First-principles data

formula, symmetry, expt., functional, formation energy per atom [eV/atom]
IrPS, P213, -, hybrid DFT (HSE06), -1.0
CaPdSn, Pnma, -, DFT (r2SCAN), -0.8
HfPd7As2, I4/mmm, -, r²SCAN+rVV10, -0.6
La3Ge2Si2, C2/m, -, DFT (r2SCAN), -0.9
TiMn2Ga5, I4/mmm, -, DFT (r2SCAN), -0.3
AlB2-type yttrium diboride, P6/mmm, -, DFT (PBEsol), -0.6
Ti3V2Ge3, P63/mcm, -, DFT (r2SCAN), -0.7
BaZr2F10, C2/c, -, DFT (r2SCAN), -4.1
wurtzite CdSe, P63mc, "formation enthalpy -140 kJ/mol (298 K, thermochemical tables)", r²SCAN+rVV10, -0.7
La2B4O9, P-1, -, DFT (r2SCAN), -3.1
Ag2SnF7, C2/c, -, r²SCAN+rVV10, -2.0
Na2NiO2, Cmc21, -, r²SCAN+U, -1.4
CrRh6Zn5, Cmmm, -, DFT (r2SCAN), -0.4
downeyite (selenium(IV) oxide), -, formation enthalpy -230 kJ/mol (298 K), DFT (r2SCAN), -0.7
Nb3MoRu, I4mm, -, r²SCAN+rVV10, -0.2
Rb2K2OI2, I4/mmm, -, r²SCAN+rVV10, -1.5